Formula	Space group	System	Theory	Result	expt.
CuF2	-	two-dimensional crystal, -1.2% biaxial strain in its plane	RPBE+D3	calculated bandgap energy 0.8 eV	-
defect pyrochlore CsW2O6	-	+1% biaxial strain in the (001) plane	SevenNet-0 (machine-learned potential)	strain energy per atom 1.880 meV/atom; average in-plane normal stress (+ tensile, − compressive) 1.846 GPa	-
WCo7	Pmm2, No. 25	+1% biaxial strain in the (100) plane	PET-OMat-S (machine-learned potential)	volume per atom 12 Å^3/atom	-
Hf2RuNiSi2	R-3m, No. 166	-	LDA	lattice constant a 3.925 Å; lattice parameter c 22.39 Å; mass density 9.554 g cm⁻³; mean distance to the closest neighbouring atom 2.483 Å	-
BAl3P2As2	Pmm2, No. 25	-	PBE	E_f -0.3 eV atom⁻¹	-
Li2AgSn	F-43m, No. 216	-	PBEsol+D3(BJ)	volume per atom 16 Å^3/atom	volume 17.58 Å³/atom (diffraction)
Tl3AsSe3	R3m, No. 160	-	PBEsol	calculated bandgap energy 0.3 eV	band gap 1.3 eV
PdMoS4	Imma	-	PET-MAD-S 1.6 (machine-learned potential)	lowest optical phonon frequency at Γ (imaginary shown as negative) -200.4 cm-1	-
CdHg5Te6	C2, No. 5	-	PBE	volume per atom 33 Å^3/atom	-
MgGeO2	P4/nmm, No. 129	-	rev-vdW-DF2	E_f -1.9 eV atom⁻¹	-
NbTi	Pm-3m, No. 221	-	PET-OMAD-S (machine-learned potential)	volume per atom 17 Å^3/atom	-
AgAu2In3	P3m1, No. 156	-	PBEsol	volume per atom 21 Å^3/atom	-
Si5Ge3	P-43m	at 2 GPa	PBE+D2	lowest optical phonon frequency at Γ (imaginary shown as negative) 88.97 cm-1	-
tetragonal SrZrO3	-	-1% uniaxial strain along [110]	PBE0@PBE	calculated bandgap energy 6.2 eV	-
MgTaNbO6	P-421m, No. 113	-2.4% biaxial strain in the (001) plane	PBE0@PBE	calculated lowest direct band-gap energy E_dir 5.280 eV	-
Cd2SeSO8	Amm2, No. 38	+1.6% biaxial strain in the (001) plane	CHGNet 0.3.0+D3(BJ) (machine-learned potential)	strain energy per atom 2.398 meV/atom; average in-plane normal stress (+ tensile, − compressive) 1.651 GPa	-